Simulation summary

Na3CoF6 (P21/c) was studied in r²SCAN+rVV10, where its bulk modulus B0 equals 62 GPa. NaCl (P63/mmc) was studied in r²SCAN, where its bulk modulus B0 equals 21 GPa. Experiment gives NaCl (Fm-3m) a bulk modulus of 25.2 GPa (single crystal, adiabatic, ultrasonic). Within r²SCAN, Mn6Co6Ga3Ge (R-3m) is found to have a bulk modulus B0 of 146 GPa. Within r²SCAN+U, Na2MgMnO4 (P2/c) is found to have a bulk modulus B0 of 122 GPa. SrAl2S4 (Cccm) was studied in r²SCAN, where its bulk modulus B0 equals 40 GPa. Within r²SCAN+rVV10, lizardite-1T (Mg3Si2O5(OH)4) is found to have a bulk modulus B0 of 79 GPa. Within r²SCAN, Cs2TaCl6 (Fm-3m) is found to have a bulk modulus B0 of 12 GPa. Sr3(SeO3)2Cl2 (C2) was studied in r²SCAN, where its bulk modulus B0 equals 37 GPa. ZnAlAsSe (Pmm2) was studied in r²SCAN, where its bulk modulus B0 equals 68 GPa. MgW2O6 (Pmn21) was studied in r²SCAN+U, where its bulk modulus B0 equals 141 GPa. ZrIrSi (Pnma) was studied in r²SCAN, where its bulk modulus B0 equals 215 GPa. MgGa2SiN4 (I-42m) was studied in r²SCAN, where its bulk modulus B0 equals 194 GPa. Sc6TeO12 (R-3) was studied in r²SCAN, where its bulk modulus B0 equals 178 GPa. Within r²SCAN, CuNbO3F (P-1) is found to have a bulk modulus B0 of 108 GPa. HgGa4As4Se (R3m) was studied in r²SCAN+rVV10, where its bulk modulus B0 equals 70 GPa. LaMn4Si2 (P42/mnm) was studied in r²SCAN, where its bulk modulus B0 equals 80 GPa. MgHgSn2P4 (I-4) was studied in r²SCAN+rVV10, where its bulk modulus B0 equals 67 GPa. Within r²SCAN, AgAl3As2Se2 (P-4m2) is found to have a bulk modulus B0 of 66 GPa. ThCu4Hg (F-43m) was studied in r²SCAN, where its bulk modulus B0 equals 126 GPa. zinc-blende GaBi was studied in r²SCAN+D4, where its bulk modulus B0 equals 44 GPa. Within r²SCAN+rVV10, IrIn5 (I4/mcm) is found to have a bulk modulus B0 of 83 GPa. La2CuFeO6 (P21/c) was studied in r²SCAN, where its bulk modulus B0 equals 166 GPa. Mn3B (Pnma) was studied in r²SCAN, where its bulk modulus B0 equals 104 GPa. MnZrO3 (R3c) was studied in r²SCAN+U, where its bulk modulus B0 equals 176 GPa. Dy4MgCo (F-43m) was studied in r²SCAN, where its bulk modulus B0 equals 54 GPa. ZrNbC2 (R-3m) was studied in r²SCAN, where its bulk modulus B0 equals 271 GPa. Sc3SnB (Pm-3m) was studied in r²SCAN+rVV10, where its bulk modulus B0 equals 90 GPa. Fe7Pt (Im-3m) was studied in r²SCAN, where its bulk modulus B0 equals 196 GPa. Ti3SiC2 (P63/mmc) was studied in r²SCAN, where its bulk modulus B0 equals 193 GPa. Measurements on it find a bulk modulus of 185.6 GPa. Within r²SCAN, BaNi2Ga5 (Immm) is found to have a bulk modulus B0 of 70 GPa. Within r²SCAN, Ca2Ir2Si (C2/c) is found to have a bulk modulus B0 of 106 GPa. LiBe4Al (F-43m) was studied in r²SCAN, where its bulk modulus B0 equals 98 GPa.